DFT results

Calculations on Ba2NiGe (R3m) (on the lattice of Ba2PdGe) with HSE12 yield a calculated electronic band gap of 0.00 eV. With GGA-PBEsol, we obtain for ordered Mg0.5Cd0.5S0.5Se0.5 (P3m1) (+3% biaxial strain in the (0001) plane) (remark: without LO-TO splitting) a highest-frequency Γ mode without LO–TO splitting of 310 cm^-1. Calculations on Mo1 Ta2 W4 (R-3m) (+1.6% uniaxial strain along [0001]) with rev-vdW-DF2 yield a density of electronic states g(E) within roughly 0.2 eV on either side of the Fermi level of 0.384 states/eV per atom, a strain energy Es of 3.470 meV per atom and a uniaxial stress (+ tensile, − compressive) of 3.947 GPa. With r2SCAN+D3(BJ), we obtain for Nb1 Sc1 Si1 (P4/nmm) a density of electronic states g(E) within roughly 0.4 eV on either side of the Fermi level of 0.723 states/eV per atom. Calculations on Sc2Cu2Zn (Immm) with GGA-PBEsol yield a formation energy from the elements of -0.28 eV atom⁻¹. Calculations on ordered HfSnSe1.5S2.5 (Cm) with r2SCAN+D3(BJ) yield a highest Gamma-point phonon wavenumber of the calculated cell of 332.8 cm^-1 and an energy of mixing ΔE_mix (reference states: HfSnS4 and HfSnSe4, both in space group P3m1) of -5.399 meV per atom. With MS-PBEl, we obtain for Mo2 Pt1 Rh1 (Pmmm) a density of electronic states g(E) within roughly 0.2 eV on either side of the Fermi level of 0.652 states/eV per atom and a mean carrier speed at the Fermi energy of 4.629 10⁵ m/s. With Stillinger-Weber (force field), we obtain for Cd3Zn2S3Se2 (R3m) an elastic stiffness coefficient c44 of 35.23 GPa, a Poisson's ratio (Voigt–Reuss–Hill average) of 0.257, a longitudinal acoustic velocity (polycrystalline average) of 4.862 km/s, a S-wave velocity of the polycrystalline material of 2.780 km/s and a θD from the mean sound velocity of 318.7 K. Calculations on Au1 Br3 Cl1 K1 Rb1 (Pm) with DFT-LDA yield a density of electronic states g(E) within roughly 0.4 eV on either side of the Fermi level of 0.269 states/eV per atom. Calculations on As2 Cr1 Ti1 (P-3m1) (on the lattice of CrHfAs2) with SevenNet-0 (machine-learned potential) yield a highest Gamma-point phonon wavenumber of the calculated cell of 214.2 cm^-1. With PBEsol+U, we obtain for MgZnO2 (I-42d) a calculated electronic band gap of 2.25 eV. Experiment gives MgZnO2 (alloy, P63mc) a band gap of 4.5 eV (film). With r²SCAN, we obtain for ordered MgSn0.25Ge0.75N2 (P1) an electron effective mass of 0.24 mₑ. Calculations on Ba1 O18 Pb2 V6 (C2) with r²SCAN (remark: doubtful) yield an electron effective mass of 3.32 mₑ. Calculations on Co1 Mo4 P1 (I422) with HSE yield an average volume per atom of 13.6 Å^3/atom. Calculations on Au1 La4 Ru1 (Cmmm) with PBEsol+DMFT yield a largest local d moment surviving at long times in the paramagnet of 0.059 μ_B, a max. instantaneous d moment of 1.460 μ_B and a quasiparticle mass enhancement factor m*/mb of 1.007. With r²SCAN, we obtain for Au4 Nb1 (I4/m) (-2.4% uniaxial strain along [001]) an a of 6.479 angstrom, a length of lattice vector c of 4.136 angstrom, a D_calc of 16.85 g/cm3, a mean nearest-neighbor separation of 2.859 angstrom, a shortest bond length from Au to its first coordination sphere of 2.854 angstrom and a largest Au–ligand distance in the first coordination shell of 2.978 angstrom. With GGA-PBEsol, we obtain for F6 Mg1 Pd1 (Fm-3m) a polycrystalline shear modulus in the Voigt-Reuss-Hill approximation of 34.47 GPa, an E_Hill of 90.33 GPa, an elastic stiffness coefficient c11 of 185.4 GPa, an elastic stiffness coefficient c12 of 26.39 GPa and an elastic stiffness coefficient c44 of 18.15 GPa. Calculations on Cd1 Cl2 Tl2 (I4/mmm) with r²SCAN (remark: without LO-TO splitting) yield a highest-frequency Γ mode without LO–TO splitting of 145 cm^-1. With TM, we obtain for Ca1 Ga2 Mg2 (I4/mmm) (remark: doubtful: the cell isn't fully relaxed) a density of electronic states g(E) within roughly 0.2 eV on either side of the Fermi level of 0.475 states/eV per atom. Calculations on GeTe2 (Fdd2) (+3% biaxial strain in the (001) plane) with r²SCAN (remark: without LO-TO splitting) yield a highest-frequency Γ mode without LO–TO splitting of 253 cm^-1. With MACE-MPA-0 (machine-learned potential), we obtain for Ac1 H1 Li1 Sb1 (P3m1) an average volume per atom of 21.1 Å^3/atom. With GGA-PBEsol, we obtain for Ba1 Na2 P2 (I4/mmm) a bulk modulus K of 38 GPa. Calculations on Ga1 N1 Y3 (Pm-3m) (+1.6% uniaxial strain along [001], other dimensions held) with r2SCAN+SOC yield a calculated electronic band gap of 0.00 eV. With rev-vdW-DF2, we obtain for Ti3TaZn2 (P-3m1) (on the lattice of Ti3TaSn2) a density of electronic states g(E) within roughly 0.2 eV on either side of the Fermi level of 1.492 states/eV per atom. With GGA-PBEsol, we obtain for post-perovskite calcium metastannate a static dielectric constant ε0 of 13.7. Measurements on CaSnO3 (Pnma) find a static permittivity of 14 (ceramic). Calculations on Ag2ZrP2 (P-3m1) with WC yield a density of electronic states g(E) within roughly 0.2 eV on either side of the Fermi level of 0.126 states/eV per atom. Calculations on ordered In0.75Ga0.25Se (R3m) (-1.6% uniaxial strain along [11-20]) with HSE06+D3(BJ) yield a calculated electronic band gap of 1.23 eV. With GGA-PBEsol, we obtain for ordered In0.75Al0.25Sb0.5As0.5 (C2) (remark: doubtful: the gap is so narrow that the bands may be crossed or inverted) a calculated electronic band gap of 0.04 eV. Calculations on ordered Ti0.75Hf0.25Al2 (P3m1) with GGA-PBEsol (remark: doubtful) yield a phonon-limited in-plane resistivity ρab at 300 K of 42.26 micro-ohm cm, a 300 K lattice-scattering resistivity along c of 30.63 micro-ohm cm, a λep of 0.139 and an average distance an electron travels between collisions at 300 K of 11.96 nm. Calculations on Ba1 S3 Sn1 (C2/m) with vdW-DF-cx yield a formation energy from the elements of -1.42 eV atom⁻¹. With r²SCAN, we obtain for SrLaAgAl (F-43m) (remark: doubtful) a mean ρ0 × λ over crystal directions of 16.06 10⁻¹⁶ Ω m². With r²SCAN, we obtain for Co4 Cu1 Ni1 (F-43m) (on the lattice of TiNiCo4) a magnetic moment per atom of 1.40 Bohr magnetons per atom.